DFT results

Formula; Space group; System; measured; Theory; Remark; Result
tetragonal Cr₅B₃; I4/mcm; -; a = 5.473, c = 10.079 Å (single crystal, 294 K, single-crystal X-ray diffraction); r²SCAN+rVV10; -; "cell length a 5.401 angstrom; c-axis lattice parameter 9.845 angstrom"
tetragonal YbVO₄; I4₁/amd; -; a = 7.043, c = 6.247 Å; AM05; -; "cell length a 7.072 angstrom; c-axis lattice parameter 6.212 angstrom"
MgIn2S4; Imma; -; -; PBE; -; "cell length a 7.722 angstrom; lattice parameter b 7.650 angstrom; c-axis lattice parameter 10.820 angstrom"
Co3Al2Si3O12; Ia-3d; -; -; r²SCAN+D4; in its own antiferromagnetic order; net magnetic moment μ 0.0 μ_B/atom
B2 ScAl; Pm3̄m; -; -; PBE; -; cell volume per atom 19 Å3/atom
rock-salt SnTe; Fm3̄m; on the r2SCAN structure; band gap = 0.2 eV; G₀W₀@r²SCAN; -; theoretical bandgap energy 0.3 eV
calcite-type CoCO₃; -; -; bulk modulus = 125 GPa; MS2; -; bulk modulus 131 GPa
MnSiO₃ clinopyroxene; -; -; -; r²SCAN+D4; -; theoretical bandgap energy 2.7 eV